At the PBE+D3(BJ) level, Sn2ZrTe3S2Se (P3m1) shows a density of 5.932 g/cm³, a mean distance to the nearest neighbour of 2.738 Å, a lattice constant a of 3.850 Å, a lattice constant c of 18.63 Å and a mean distance from the Zr site to its 6 nearest neighbours of 2.741 Å. According to DFT (PBE), HfZrTa2O8 (P-4m2) has a density of 9.521 g/cm³, a mean distance to the nearest neighbour of 2.064 Å, a lattice constant a of 3.592 Å, a lattice constant c of 10.27 Å and a mean distance from the Ta site to its 4 nearest neighbours of 2.050 Å. According to DFT (PBEsol), TaGeSi (P4mm) has a density of 10.29 g/cm³, a mean distance to the nearest neighbour of 2.705 Å, a lattice constant a of 3.306 Å, a lattice constant c of 16.63 Å and a mean distance from the Ta site to its 10 nearest neighbours of 2.727 Å. According to DFT (r2SCAN), PbZn2SeTe2 (Imm2) has a density of 5.843 g/cm³, a mean distance to the nearest neighbour of 2.655 Å, a lattice constant a of 4.304 Å, a lattice constant b of 4.449 Å, a lattice constant c of 19.95 Å and a mean distance from the Zn site to its 4 nearest neighbours of 2.622 Å. According to rev-vdW-DF2, MoSnSe4 (P2/m) has a density of 6.249 g/cm³, a mean distance to the nearest neighbour of 2.581 Å, a lattice constant a of 5.738 Å, a lattice constant b of 3.562 Å, a lattice constant c of 6.906 Å and a β of the conventional cell of 92.91 °. According to DFT (r2SCAN), cubic BaTiO3 (Pm-3m) has a density of 6.077 g/cm³, a mean distance to the nearest neighbour of 2.162 Å, a lattice constant a of 3.994 Å and a mean distance from the Ba site to its 12 nearest neighbours of 2.824 Å. In the lab, it shows a density of 6.017 g/cm³ (cubic, above 393 K) and a = 4.012 Å (cubic perovskite, above 200 C). According to DFT (PBEsol), BaPbTiSnO6 (I-4) has a density of 7.747 g/cm³, a mean distance to the nearest neighbour of 2.128 Å, a lattice constant a of 5.679 Å, a lattice constant c of 8.069 Å and a mean distance from the Pb site to its 12 nearest neighbours of 2.845 Å. According to DFT (PBE), WC-type NbN (P-6m2) has a density of 8.111 g/cm³, a mean distance to the nearest neighbour of 2.236 Å, a lattice constant a of 2.961 Å, a lattice constant c of 2.882 Å and a mean distance from the Nb site to its 6 nearest neighbours of 2.236 Å. In experiments on NbN (P-6m2), a = 2.94, c = 2.79 Å (diffraction). In experiments on NbN (hexagonal), the density is 8.43 g/cm³. At the DFT-LDA level, RbGaF4 (I-4m2) shows a density of 4.053 g/cm³, a mean distance to the nearest neighbour of 1.941 Å, a lattice constant a of 7.375 Å, a lattice constant c of 3.483 Å and a mean distance from the Rb site to its 8 nearest neighbours of 2.768 Å. At the DFT (PBE) level, PdCo3GeSi3 (Pm) shows a density of 7.084 g/cm³, a mean distance to the nearest neighbour of 2.312 Å, a lattice constant a of 5.331 Å, a lattice constant b of 3.193 Å, a lattice constant c of 6.060 Å and a β of the conventional cell of 90.50 °. At the DFT (PBEsol) level, BaCuSnO4 (I4mm) shows a density of 6.707 g/cm³, a mean distance to the nearest neighbour of 2.106 Å, a lattice constant a of 3.819 Å, a lattice constant c of 13.02 Å and a mean distance from the Ba site to its 4 nearest neighbours of 2.590 Å. At the DFT (r2SCAN) level, LuYSc2O6 (R32) shows a density of 6.014 g/cm³, a mean distance to the nearest neighbour of 2.099 Å, a lattice constant a of 5.627 Å, a lattice constant c of 13.59 Å and a mean distance from the Lu site to its 3 nearest neighbours of 2.144 Å. According to DFT-LDA, Hf2Nb2C3N (R3m) has a density of 10.96 g/cm³, a mean distance to the nearest neighbour of 2.229 Å, a lattice constant a of 3.163 Å, a lattice constant c of 31.10 Å and a mean distance from the Nb site to its 6 nearest neighbours of 2.224 Å. According to DFT (r2SCAN), LaGa6 (Pm-3m) has a density of 4.702 g/cm³, a mean distance to the nearest neighbour of 2.549 Å, a lattice constant a of 5.816 Å and a mean distance from the Ga site to its 5 nearest neighbours of 2.463 Å. According to DFT (PBE), Na2SrSnO4 (P-6m2) has a density of 3.980 g/cm³, a mean distance to the nearest neighbour of 2.185 Å, a lattice constant a of 4.033 Å, a lattice constant c of 9.366 Å and a mean distance from the Sr site to its 3 nearest neighbours of 2.329 Å. According to PBE+D3(BJ), SnWS2Se2 (P-6m2) has a density of 6.996 g/cm³, a mean distance to the nearest neighbour of 2.610 Å, a lattice constant a of 3.307 Å, a lattice constant c of 13.14 Å and a mean distance from the Sn site to its 6 nearest neighbours of 2.777 Å. At the DFT (r2SCAN) level, Cs4HgNi3F12 (R-3m) shows a density of 5.548 g/cm³, a mean distance to the nearest neighbour of 2.239 Å, a lattice constant a of 6.248 Å, a lattice constant c of 30.18 Å and a mean distance from the Hg site to its 6 nearest neighbours of 2.320 Å. According to DFT (PBEsol), rock salt NbC (-0.8% biaxial strain in the (001) plane) has a density of 8.052 g/cm³, a mean distance to the nearest neighbour of 2.204 Å, a shortest distance from C to its first shell of neighbours of 2.204 Å, a longest distance from C to its first shell of neighbours of 2.228 Å and a strain normal to the (001) plane of 0.280 %. In the lab, unstrained NbC (Fm-3m) shows a density of 7.78 g/cm³ (theoretical density). According to DFT (r2SCAN), CsCl-type CuZr (+1% uniaxial strain along [110]) has a density of 7.441 g/cm³, a mean distance to the nearest neighbour of 2.813 Å, a shortest distance from Zr to its first shell of neighbours of 2.813 Å, a longest distance from Zr to its first shell of neighbours of 2.828 Å and a mean transverse strain of -0.413 %. As measured, unstrained CuZr (amorphous) has a density of 7.3 g/cm³. At the rev-vdW-DF2 level, BiGa3Se2Te4 (R3m) shows a density of 6.724 g/cm³, a mean distance to the nearest neighbour of 2.810 Å, a lattice constant a of 4.051 Å, a lattice constant c of 56.64 Å and a mean distance from the Ga site to its 6 nearest neighbours of 2.824 Å. According to DFT (PBE), rutile TiO2 (P42/mnm) has a density of 4.135 g/cm³, a mean distance to the nearest neighbour of 1.962 Å, a lattice constant a of 4.648 Å, a lattice constant c of 2.970 Å and a shortest distance from Ti to another atom of 1.962 Å. Experimentally, it has a density of 4.25 g/cm³ (rutile, from X-ray cell) and a = 4.596, c = 2.96 Å (rutile, powder, 295 K, Guinier X-ray diffraction). At the DFT (PBEsol) level, Ti5Si3 (P63/mcm) shows a density of 4.460 g/cm³, a mean distance to the nearest neighbour of 2.545 Å, a lattice constant a of 7.406 Å, a lattice constant c of 5.073 Å and a mean distance from the Ti site to its first shell of neighbours of 2.874 Å. Experimentally, it has a density of 4.32 g/cm³ (pycnometry) and a = 7.47, c = 5.16 Å (D8_8, Mn5Si3 type). At the DFT-LDA level, BaSrHf2O6 (Fm-3m) shows a density of 8.308 g/cm³, a mean distance to the nearest neighbour of 2.207 Å, a lattice constant a of 8.153 Å and a mean distance from the Hf site to its 6 nearest neighbours of 2.038 Å. At the DFT (PBEsol) level, D022 NbAl3 shows a density of 4.611 g/cm³, a mean distance to the nearest neighbour of 2.703 Å, a lattice constant a of 3.823 Å, a lattice constant c of 8.567 Å and a mean distance from the Nb site to its 12 nearest neighbours of 2.815 Å. When it is measured, a = 3.841, c = 8.641 Å. When NbAl3 (DO22, I4/mmm) is measured, the density is 4.5 g/cm³ (approximate). According to DFT (PBE), InBPAs (P3m1) has a density of 5.173 g/cm³, a mean distance to the nearest neighbour of 2.186 Å, a lattice constant a of 3.192 Å and a mean distance from the B site to its 4 nearest neighbours of 1.982 Å. According to DFT (PBEsol), ordered Ti0.5Zr0.5O2 (I41/a) has a density of 5.288 g/cm³, a mean distance to the nearest neighbour of 1.895 Å, a lattice constant a of 4.949 Å, a lattice constant c of 10.41 Å and a shortest distance from Ti to another atom of 1.846 Å. When Ti0.5Zr0.5O2 (orthorhombic, Pbcn) is measured, the density is 5.15 g/cm³ (theoretical density from unit cell). At the DFT (PBE) level, MgSnAs2 (P3m1) shows a density of 4.239 g/cm³, a mean distance to the nearest neighbour of 2.613 Å, a lattice constant a of 4.336 Å, a lattice constant c of 7.045 Å and a mean distance from the As site to its 4 nearest neighbours of 2.663 Å. According to DFT-LDA, Pb2ZrSnO6 (R3m) has a density of 8.655 g/cm³, a mean distance to the nearest neighbour of 2.104 Å, a lattice constant a of 5.775 Å and a lattice constant c of 14.35 Å. At the DFT (PBE) level, GeWO5 (Amm2) shows a density of 6.221 g/cm³, a mean distance to the nearest neighbour of 1.877 Å, a lattice constant a of 3.727 Å, a lattice constant b of 3.768 Å, a lattice constant c of 12.79 Å and a mean distance from the Ge site to its 5 nearest neighbours of 1.913 Å. According to PBE+D3(BJ), Ba3B (P63/mcm) has a density of 3.777 g/cm³, a mean distance to the nearest neighbour of 2.952 Å, a lattice constant a of 7.725 Å, a lattice constant c of 7.194 Å and a mean distance from the B site to its 6 nearest neighbours of 2.952 Å. At the DFT (PBEsol) level, Al5InP6 (P31m) shows a density of 2.846 g/cm³, a mean distance to the nearest neighbour of 2.378 Å, a lattice constant a of 6.763 Å, a lattice constant c of 6.415 Å and a mean distance from the P site to its 4 nearest neighbours of 2.398 Å. At the DFT (r2SCAN) level, ordered Hf0.25Zr0.75S2 (Amm2) shows a density of 4.743 g/cm³, a mean distance to the nearest neighbour of 2.532 Å, a lattice constant a of 4.407 Å, a lattice constant b of 8.770 Å, a lattice constant c of 12.84 Å and a mean distance from the S site to its 2 nearest neighbours of 2.535 Å.